First-principles data

Formula; Symmetry; Case; lab value; Method; Result
uraninite (uranium(IV) oxide); -; -; -; r2SCAN+U; "U 6d electron count per atom (filled states) 1.4; normalized first moment of the occupied U 6d projected density of states about the VBM -5.13 eV; U 5f electron count per atom (filled states) 2.7; normalized first moment of the occupied U 5f projected density of states about the VBM -1.18 eV; O 2p electron count per atom (filled states) 4.7; normalized first moment of the occupied O 2p projected density of states about the VBM -4.19 eV"
SbICl8; P4_1; 121Sb Mössbauer resonance; -; r2SCAN+rVV10; "Sb Mössbauer shift δ (w.r.t. InSb) 4.43 mm/s; electric quadrupole interaction parameter eQV_zz for antimony 2.96 mm/s; Sb-site V_zz -6.74 ×10²¹ V/m²; Sb quadrupolar asymmetry parameter η_Q 0.42"
CsCl-type HoAu; -; -; volume = 22.20 Å³/atom (diffraction); r²SCAN; atomic volume 22 Å³ per atom
La3Cr2C6; P63/m; -; -; r²SCAN; "shortest C–C distance 1.37 angstrom; shortest Cr–C bond length 1.85 angstrom; shortest La–C bond length 2.60 angstrom"